DFT results

compound	symmetry	system	functional	remark	result	observed
AuPd3In4	P3m1	-	MACE-MPA-0 (machine-learned potential)	-	bulk modulus 61 GPa	-
CoAgCuAl	I-4m2	(001) plane strained biaxially by +2%, remaining dimensions unchanged	PBEsol	-	mean distance to the nearest neighbour 2.639 Å; shortest distance from Ag to its first shell of neighbours 2.639 Å; longest distance from Ag to its first shell of neighbours 2.695 Å	-
strontium hydride bromide (SrHBr)	P4/nmm	-	PBE+D3(BJ)	-	density 4.399 g/cm³; mean distance to the nearest neighbour 2.726 Å; lattice constant a 4.200 Å; lattice constant c 7.211 Å; mean distance from the Br site to its 8 nearest neighbours 3.231 Å	density = 4.22 g/cm³ (PbClF type, 298 K), a = 4.254, c = 7.29 Å (PbFCl type)
cubic perovskite BaNbO3	Pm-3m	-	PBEsol	-	density of states within about 0.2 eV of the Fermi level 0.241 states/eV per atom; shear modulus (Hill average) 97.59 GPa; Young's modulus (Hill average) 249.3 GPa; elastic constant C11 349.9 GPa; elastic constant C12 104.7 GPa; elastic constant C44 83.72 GPa	-
Au6SbAsO8	P23	-	LDA	-	density of states within about 0.4 eV of the Fermi level 0.456 states/eV per atom	-
K4ZnAsP	R3m	+3% uniaxial strain along [11-20], other dimensions held	r2SCAN	doubtful	hole mass (harmonic mean over directions) 2.314 m_e	-
Mn2Sb2Fe2O9	P21/c	-	r2SCAN	-	magnetic moment 0.00 μB per atom	-
BiSbTe3	-	freestanding sheet, under an in-plane biaxial strain of +0.75%	WC	-	electron affinity 4.30 eV	-
Au7Cu3	C2	-	PBE	-	volume 16.7 Å³ per atom	-
chromium nitride (CrN)	I4/mmm	-2.4% [110] uniaxial strain	PBE	-	largest spin moment on one atom 2.308 μB; energy relative to the unstrained cell 9.423 meV/atom; uniaxial stress, positive in tension -14.03 GPa	unstrained CrN (orthorhombic antiferromagnetic, Pnma): ordered moment = 2.36 μB (for Cr, neutron diffraction)
ordered Hf0.125Ti0.875N	P2/m	biaxially strained by -1.5% in the (100) plane	r2SCAN	-	density of states within about 0.4 eV of the Fermi level 0.388 states/eV per atom; energy relative to the unstrained cell 8.892 meV/atom; mean in-plane stress, positive in tension -9.860 GPa	-
Ti2W3Cu	C2	under an applied pressure of 12 GPa	r2SCAN	-	volume 14.7 Å³ per atom	-
ordered Sn0.125Si0.875C	Pm	-	GFN1-xTB (tight binding)	-	electron effective mass 0.54 electron masses	-
Ni4AlAs3	P-6m2	-1.5% [0001] uniaxial strain	PBEsol	-	mean transverse strain 0.487 %	-
InBAsSb	R3m	-	PBE	-	volume 21.6 Å³ per atom	-
6R-tantalum diselenide	-	R3m starting geometry (form 2)	PBE+D3(BJ)	-	formation energy -0.81 eV per atom	-
Si3Ge3N8	R3	+4.5% uniaxial strain along [0001], other dimensions held	PBEsol	doubtful	hole mass (harmonic mean over directions) 1.341 m_e	-
Ca3MnAl2Si3	P63/mmc	-	PBE	-	largest spin moment on one atom 3.250 μB	-
manganese metavanadate (MnV2O6)	C2/m	-	PBEsol	-	formation energy -2.23 eV per atom	formation enthalpy = -477.9 kcal/mol (powder, 298.15 K, from the elements, solution calorimetry)
Mn6PtNi5	P2/m	biaxially strained by -1.2% in the (010) plane	PBE	-	density of states within about 0.4 eV of the Fermi level 0.685 states/eV per atom; spin polarisation near the Fermi level -37.48 %; largest spin moment on one atom 3.616 μB; energy relative to the unstrained cell 1.366 meV/atom; mean in-plane stress, positive in tension -1.047 GPa	-
Rb2PtH4	I4/mmm	on the lattice of K2PtH4	PBEsol	-	shear modulus (Hill average) 6.35 GPa; Young's modulus (Hill average) 17.70 GPa; elastic constant C11 29.83 GPa; elastic constant C12 24.21 GPa; elastic constant C13 26.76 GPa	-
zinc-blende CdTe	F-43m	-	SevenNet-l3i5 (machine-learned potential)	-	shear modulus (Hill average) 11.60 GPa; Young's modulus (Hill average) 31.39 GPa; elastic constant C11 44.73 GPa; elastic constant C12 31.14 GPa; elastic constant C44 16.59 GPa; Poisson's ratio (Hill average) 0.353	shear modulus = 14 GPa (polycrystal, 298 K), Young's modulus = 36.52 GPa (cubic), C11 = 53.5 GPa (cubic), C12 = 36.1 GPa, C44 = 20.44 GPa (single crystal, 293 K, ultrasonic), Poisson's ratio = 0.41 (zincblende)
vacancy-ordered double perovskite Cs2TeCl6	Fm-3m	-1% uniaxial strain along [110]	PBEsol	-	calculated band gap 2.56 eV	unstrained Cs2TeCl6 (Fm-3m): optical gap = 2.51 eV (powder, optical absorption edge)
TiC	P63mc	-	r2SCAN	doubtful	mean electronic relative permittivity 31.52; long-wavelength refractive index (mean over directions) 5.614	-